First-principles data

Sr2ZnBiSb (P21/m) | r²SCAN+rVV10 | mean Bader basin volume (Sr): 21.5 Å³ | mean Bader basin volume (Zn): 18.6 Å³ | mean Bader basin volume (Bi): 47.9 Å³ | mean Bader basin volume (Sb): 53.1 Å³
VBr2 (P-3m1) | r²SCAN+U+rVV10 | shear modulus: 13.3 GPa | Young's modulus: 33.5 GPa | Poisson ratio: 0.26 | density: 4.56 g/cm³ | hydrostatic bulk modulus: 20.8 GPa | universal anisotropy index: 2.6; vs measured: density 4.58 g/cm³ (298 K), bulk modulus 23.9 GPa
SrTa2N4 (Cmcm) | DFT-r2SCAN | electron mass (along a): 0.28 m_e | electron mass (along b): 0.71 m_e | electron mass (along c): 0.89 m_e
tetragonal BaCePb (#129) | DFT-r2SCAN | magnetisation: 0.20 T | spin polarisation at Fermi level: 85 %
Sr2Pt4Si3Sb (P-4m2) | DFT-r2SCAN | bulk modulus: 120 GPa
monoclinic Cd3(SeO3)2(SeO4) (#4) | DFT-r2SCAN | bulk over shear modulus: 3.42 | longitudinal sound speed: 3.68 km/s | transverse sound speed: 1.69 km/s | mean sound speed: 1.90 km/s | Debye temperature: 233 K | minimum lattice thermal conductivity: 0.66 W/(m K)
tetragonal VPt5P (#123) | DFT-r2SCAN | site moments (V): 1.90 μB
orthorhombic Sr2Mg5Ga3 (#36) | DFT-r2SCAN | energy of formation: -0.27 eV/atom
orthorhombic Ba3Au4Bi4 (#71) | r²SCAN+rVV10 | interband ε2 (0.5 eV): 30 | interband ε2 (0.75 eV): 22 | interband ε2 (1 eV): 23 | interband ε2 (1.25 eV): 21 | interband ε2 (1.5 eV): 20 | interband ε2 (2 eV): 18
tetragonal InBr (#141) | r²SCAN+rVV10 | volume: 31.2 Å³/atom; vs measured: InBr (Cmcm): volume 32.67 Å³/atom (diffraction)
monoclinic La5O4(TeO3)2Cl3 (#12) | DFT-r2SCAN | electrons per atom (filled shells, La 5d): 1.1 | band centre from the valence band top (filled shells, La 5d): -1.96 eV | electrons per atom (filled shells, La 4f): 0.2 | band centre from the valence band top (filled shells, La 4f): -1.05 eV | electrons per atom (filled shells, Te 5s): 1.3 | band centre from the valence band top (filled shells, Te 5s): -8.08 eV
monoclinic CuAl2Cl8 (#14) | r²SCAN+rVV10 | volume: 25.3 Å³/atom; vs measured: volume 27.25 Å³/atom (diffraction)
tetragonal La2Ir3PtAl4 (#115) | DFT-r2SCAN | mean Bader basin volume (La): 20.6 Å³ | mean Bader basin volume (Ir): 31.7 Å³ | mean Bader basin volume (Pt): 25.9 Å³ | mean Bader basin volume (Al): 6.9 Å³
NaInGe2O6 (C2/c) | DFT-r2SCAN | field gradient Vzz (Na): 1.09 ×10²¹ V/m² | field gradient's asymmetry (Na): 0.02 | quadrupole coupling size (Na): 2.75 MHz | highest NQR line (Na): 1.37 MHz | field gradient Vzz (In): -16.1 ×10²¹ V/m² | field gradient's asymmetry (In): 0.13
Sr3Au2Al9 (Immm) | DFT-r2SCAN | interband ε2 (0.5 eV): 58 | interband ε2 (0.75 eV): 39 | interband ε2 (1 eV): 30 | interband ε2 (1.25 eV): 32 | interband ε2 (1.5 eV): 24 | interband ε2 (2 eV): 24
Cs2LiSnBr5 (Cmc21) | r²SCAN+rVV10 | volume: 36.1 Å³/atom
Sr2MgAu3Sb4 (P-4m2) | r²SCAN+rVV10 | electrons per atom (filled shells, Au 5d): 9.7 | band centre from the Fermi level (filled shells, Au 5d): -5.32 eV | electrons per atom (filled shells, Sb 5s): 1.8 | band centre from the Fermi level (filled shells, Sb 5s): -9.91 eV | electrons per atom (filled shells, Sb 5p): 4.1 | band centre from the Fermi level (filled shells, Sb 5p): -3.60 eV
tetragonal Ca5Hg3 (#140) | DFT-r2SCAN | bulk modulus: 32 GPa
orthorhombic BaMo6O10 (#62) | DFT-HSE06 | sizes of the largest moments within atomic spheres (Mo): 1.11 μB
brownmillerite Sr2Fe2O5 (#57) | r²SCAN+U | shear modulus: 57.1 GPa | Young's modulus: 149 GPa | Poisson ratio: 0.31 | density: 4.98 g/cm³ | hydrostatic bulk modulus: 128 GPa | universal anisotropy index: 0.24
PbYCuSe2S (Cmcm) | r²SCAN shifted to the HSE06 gap | refractive index at long wavelengths: 2.99 | electronic permittivity: 8.92 | refractive index at 589 nm: 3.35 | birefringence at long wavelengths: 0.089 | birefringence at 589 nm: 0.120 | onset of direct absorption at 1 per μm: 2.53 eV
monoclinic Rb3Pm2ErS6 (#12) | r²SCAN+rVV10 (remark: 4f levels left out) | energy above hull: 4 meV/atom | density: 4.50 g/cm³
monoclinic BaRh2Bi2 (#11) | r²SCAN+rVV10 | reflectance (450 nm): 36 % | reflectance (550 nm): 49 % | reflectance (633 nm): 54 % | reflectance (650 nm): 55 %
SrGeO3 (Pm-3m) | DFT-r2SCAN | mean Bader charge (Sr): 1.62 e | mean Bader charge (Ge): 2.58 e | mean Bader charge (O): -1.40 e